Simulation summary

LiYPdSi (F-43m) by PBEsol -> volume 16.2 Å³ per atom
rhombohedral potassium niobate (R3m), +1% biaxial strain in the (10-10) plane by PBEsol (remark: without LO-TO splitting) -> top optical phonon 584 cm⁻¹ [measured: unstrained KNbO3 (R3m): highest zone-centre phonon 600 cm⁻¹ (A1(TO) frequency)]
C₂Ge₃PbSi₄ (Imm2) by r2SCAN -> energy of formation 0.28 eV per atom
AlBa₂O₆W (Fm3̄m) by SG4 -> calculated band gap 0.00 eV
In2Al2N3Sb (Pm), -1.5% biaxial strain in the (100) plane by HSE06 -> calculated band gap 0.00 eV
rutile-type zirconium dioxide, at 2 GPa by HSE06+BSE -> binding energy of the lowest direct exciton 0.394 eV, refractive index at 589 nm with excitons 2.270 [measured: ZrO2 (phase not stated) at ambient pressure: refractive index 2.14 (at 760 nm)]
Be₂HgTe₆Zn₃ (P3m1) by MS0 -> hole mass (harmonic mean over directions) 0.266 m_e
SrCaAg4S4 (C2/m) by PBEsol -> mean electron mass 0.14 electron masses
CdGa₄P₄Se (R3m) by PBEsol -> lowest optical phonon at the zone centre (negative if imaginary) 35.36 cm⁻¹
AlCl₆Sc (C2) by r²SCAN+D3(BJ) -> energy of formation -2.16 eV per atom
BeHg3Te4 (I-42m) by PBEsol -> volume 30.9 Å³ per atom
strontium orthostannate (Sr₂SnO₄) (Pbam) by PBEsol -> mean electronic relative permittivity 4.047, long-wavelength refractive index (mean over directions) 2.012
GaY (Cmcm) by PBEsol -> density of states within about 0.2 eV of the Fermi level 0.858 states/eV per atom
Ba₂CdO₆W (I4/m), at 6 GPa by SevenNet-l3i5 (machine-learned potential) -> lowest optical phonon at the zone centre (negative if imaginary) 34.57 cm⁻¹
CaPb4Se5 (I4/m) by PET-OMat-S (machine-learned potential) -> volume 29.4 Å³ per atom
CoIrLaV₂ (Cmcm) by r2SCAN -> density 9.273 g/cm³, mean distance to the nearest neighbour 2.526 Å, lattice constant a 5.905 Å, lattice constant b 10.14 Å, lattice constant c 5.884 Å, mean distance from the V site to its 4 nearest neighbours 2.397 Å
CoSi₂Zr (R3̄m) by PBEsol -> density of states within about 0.2 eV of the Fermi level 0.561 states/eV per atom, mean Fermi velocity 4.154 10⁵ m/s, shear modulus (Hill average) 99.02 GPa, Young's modulus (Hill average) 250.0 GPa, elastic constant C11 347.2 GPa, elastic constant C12 125.4 GPa
As₂PtSr (P2/m) by PBEsol -> energy of formation -0.81 eV per atom
tetragonal bismuth oxide bromide (P4/nmm) by DD-r²SCANH -> calculated band gap 3.52 eV [measured: optical gap 2.72 eV (powder, Kubelka-Munk plot, indirect (exponent 1/2), UV-vis diffuse reflectance)]
BCa₂Cu (R3m) by mBEEF (remark: doubtful) -> mean Fermi velocity 3.473 10⁵ m/s
AgCuMo₆ (Pm3̄) by r2SCAN -> density of states within about 0.2 eV of the Fermi level 0.787 states/eV per atom
HfIr₂Sc (C2/m) by PET-MAD-S 1.6 (machine-learned potential) -> volume 17.1 Å³ per atom
Br₂Cu₂HgI₂ (P1) by GFN1-xTB (tight binding) (remark: doubtful) -> hole mass (harmonic mean over directions) 2.174 m_e
AlGaS₂Te (Cc) by MS1 -> volume 26.5 Å³ per atom
AuInPd (C2/m) by r²SCAN+SOC -> density of states within about 0.2 eV of the Fermi level 0.359 states/eV per atom
GaK₂LuO₄ (P2/m) by MACE-MPA-0+D3(BJ) (machine-learned potential) -> lowest optical phonon at the zone centre (negative if imaginary) 78.87 cm⁻¹
AgCuSn (Amm2) by SCAN+rVV10 (remark: doubtful: it includes the strain energy of another functional's geometry) -> energy of formation 0.20 eV per atom
HfNi (P4/nmm) by LDA -> density of states within about 0.2 eV of the Fermi level 1.159 states/eV per atom, mean Fermi velocity 2.008 10⁵ m/s
TaVNi6 (Cmmm) by PBEsol (remark: without LO-TO splitting) -> top optical phonon 286 cm⁻¹
BaF₆LiZn (P312) by PET-MAD-S 1.6 (machine-learned potential) -> shear modulus (Hill average) 18.49 GPa, Young's modulus (Hill average) 49.29 GPa, elastic constant C11 73.78 GPa, elastic constant C12 37.70 GPa, elastic constant C13 34.45 GPa, elastic constant C33 81.91 GPa
MoN₃Y (Cmcm) by PBEsol -> energy of formation -1.00 eV per atom
BiCsS₂ (R3̄m) by TASK -> mean electron mass 0.32 electron masses